tetragonal FH2MgRb in P4/mmm, under uniaxial strain of +1.5% in the [110] direction; r2SCAN+D4+SOC; V/N 13.7 Å³/atom
cubic AlInPd2 in Fm-3m; r²SCAN; DOS near E_F (about ±0.2 eV) 0.302 states/eV per atom; average band velocity magnitude at E_F 11.35 10⁵ m/s; polarization-averaged intraband plasma energy 8.231 eV; directionally averaged resistivity–mean free path product 8.579 10⁻¹⁶ Ω m²
LaAuGa2 in R-3m, +3% biaxial strain in the (0001) plane; AM05; DOS near E_F (about ±0.2 eV) 0.442 states/eV per atom; average band velocity magnitude at E_F 5.237 10⁵ m/s; E_strain 18.28 meV/atom; direction-averaged in-plane stress σ_ip (positive for tension) 4.434 GPa
monoclinic AgAsCl6Rb in C2; HSE06; V/N 32.4 Å³/atom
1T-HfSe2 in P-3m1, at a pressure of 1.5 GPa; HSE06+D3(BJ); calculated E_g 0.55 eV [observed: HfSe2 (P-3m1) at ambient pressure: band gap = 1.1 eV]
orthorhombic CoGe2Ir in Pmn21, +2% strain along [010], no Poisson relaxation; HSE06 (remark: doubtful: it relaxed to a cell whose proportions differ from the given one's by over 8%); DOS near E_F (about ±0.2 eV) 0.197 states/eV per atom; E_strain 5.987 meV/atom; uniaxial stress (+ tensile, − compressive) 6.807 GPa
trigonal Pt3SSe3Te2 in P3m1; r²SCAN (remark: doubtful: it includes the strain energy of another functional's geometry); enthalpy of formation -0.39 eV/atom
tetragonal CrH2Ti2 in I4/mmm; LDA; calculated E_g 0.00 eV
trigonal CaO6Ru2 in P-31m; MACE-MPA-0 (machine-learned potential); Hill-averaged shear modulus G_H 29.90 GPa; E_Hill 78.20 GPa; C11 165.0 GPa; C12 83.27 GPa; C13 41.15 GPa; C33 58.57 GPa
D019 WIr3 in P63/mmc; HISS (remark: doubtful); DOS near E_F (about ±0.2 eV) 0.340 states/eV per atom
tetragonal In2SSn in I-42d; PET-OMat-S (machine-learned potential); C44 20.38 GPa; ν_H 0.318; polycrystalline longitudinal sound velocity 3.343 km/s; S-wave velocity of the polycrystalline material 1.727 km/s; θ_D^el 180.8 K
Ti4ZnInO2 in P-6m2, -2.4% biaxial strain in the (10-10) plane; HISS; V/N 12.9 Å³/atom
Pb5SnTe6 in P-3m1; HSE06; D_calc 7.767 g/cc; average nearest-neighbor distance 3.240 Å; lattice constant a 4.589 Å; length of lattice vector c 22.51 Å; average Te-site bond length (6 nearest neighbors) 3.247 Å
paramontroseite O2V, -1% isotropic strain within the (001) plane; optPBE-vdW; magnetization M 0.33 μB/atom
tetragonal AsNbZr in I4/mmm, +1.6% equibiaxial strain in (001), other strain components zero; HSE06 (remark: without LO-TO splitting); highest optical phonon frequency at Γ 272 cm-1
D022 Al3Ti in I4/mmm; r²SCAN; V/N 15.6 Å³/atom
monoclinic AuGaMgSe3 in Cm; PET-MAD-S 1.6 (machine-learned potential) (remark: without LO-TO splitting); highest optical phonon frequency at Γ 294 cm-1
tetragonal AlF5Na2 in P4/mmm; sX-LDA; V/N 12.0 Å³/atom
orthorhombic Be2N3P in Cmc21; G0W0+BSE; index of refraction n at a wavelength of 589 nm accounting for electron-hole attraction 2.067
hexagonal AlMg2Zn in P63/mmc; MS-PBEl; calculated E_g 0.00 eV
rhombohedral As4BGa4Sb in R3m; AM05; calculated E_g 0.00 eV
cubic AlOSc3 in Pm-3m; LDA (remark: without LO-TO splitting); highest optical phonon frequency at Γ 526 cm-1
Rb2CdF2Cl2 in I4/mmm, at 6 GPa; DD-RSH-CAM+SOC; calculated E_g 8.18 eV
Sr2Ge4Sb3As in Cm; HSE06; enthalpy of formation -0.33 eV/atom